Computed values

r2SCAN gives Ba6Ca7 [C2/m] a heat of formation of 0.02 eV/atom. r2SCAN gives the Lu2Pd2Sn (201) surface [P4/mbm] an E_surf of 1.17 J/m². r2SCAN+rVV10 predicts that Sr2OF2 [P42/mcm] has a calculated VBM–CBM gap of 1.87 eV. r2SCAN predicts that the (11-20) surface of Ag3Au3In [P63/m] has an E_surf of 0.87 J/m². HSE06 predicts that ZnGa2S4 [P-42m] has a calculated VBM–CBM gap of 3.17 eV. r2SCAN gives ScTaB3 [Cmcm] a magnetic moment per atom of 0.00 Bohr magnetons per atom. r2SCAN+rVV10 gives β-GaS an equilibrium crystal shape (ECS) elongation of 1, a Wulff shape flatness of 6.66, a fraction of the Wulff shape covered by the predominant {hkl} family of 71 %, a Wulff-averaged surface energy of 0.31 J/m², a formation energy ΔE_f for a 5 nm crystallite of -0.683 eV/atom and a sphericity of the Wulff shape of 0.55. r2SCAN gives SrEr2O4 [Pnma] a density of 8.12 g/cm³ and a ΔE vs. competing phases of -18 meV/atom. r2SCAN gives the Sr2InRuO6 (012) surface [P21/c] an E_surf of 1.47 J/m². r2SCAN gives ErNbN2 [R-3m] a density of 9.97 g/cm³, a ΔE vs. competing phases of 105 meV/atom and an electronic DOS g(E_F) of 0.37 per eV per atom. r2SCAN predicts that Ti4CoN2 [Cmcm] has a density of 5.65 g/cm³, a ΔE vs. competing phases of 21 meV/atom, a cohesive energy per atom of 6.01 eV/atom and an electronic DOS g(E_F) of 0.42 per eV per atom. r2SCAN+U gives NiNb2O6 [P42/mnm] a density of 5.55 g/cm³ and a ΔE vs. competing phases of 30 meV/atom. r2SCAN, without spin-orbit coupling, averaged at 300 K, over all directions gives MgBeTe2 [I-42d] a direction-averaged hole mass of 0.67 m0. r2SCAN+rVV10 predicts that the CeThN2 (10-17) surface [R-3m] has a workfunction of 2.33 eV. r2SCAN gives the Ba11Sr4YO16 (301) surface [I4/mmm] an E_surf of 0.53 J/m². HSE06 predicts that CuHg2AlTe4 [I-42m] has a calculated lowest direct bandgap of 0.99 eV and a calculated band-gap energy (incl. SOC) of 0.72 eV. r2SCAN+rVV10 gives the K2TeBr2Cl4 (101) surface [P21/c] an E_vac − E_VBM of 6.53 eV. HSE06 predicts that In24SnSi23O72 [P312] has a calculated VBM–CBM gap of 4.26 eV. HSE06 predicts that Sr3GaP3 [Cmce] has a calculated lowest direct bandgap of 1.38 eV. r2SCAN+rVV10 predicts that YHg [Pm-3m] has a cell volume per atom of 25.0 Å^3/atom. Experiment gives it a volume of 24.92 Å³/atom (diffraction). r2SCAN+rVV10 gives the AgIn3As2S2 (001) surface [P-4m2] an electron affinity χ from a semilocal functional of 5.24 eV and an ionization energy (IE) calculated with a semilocal XC functional of 5.43 eV. HSE06 gives Ag16BiMg8Ga7F56 [C2/m] a calculated band-gap energy (incl. SOC) of 3.83 eV. r2SCAN+rVV10 gives a neutral Hf vacancy in Cu2HfSe3 [C2/m] a change in total supercell magnetisation on introducing a vacancy of 1.94 Bohr magnetons. RPA, on RPBE's structures predicts that the (100) surface of LaPd2Ga [Pnma] has a RPA adsorption energy of CO of -0.90 eV.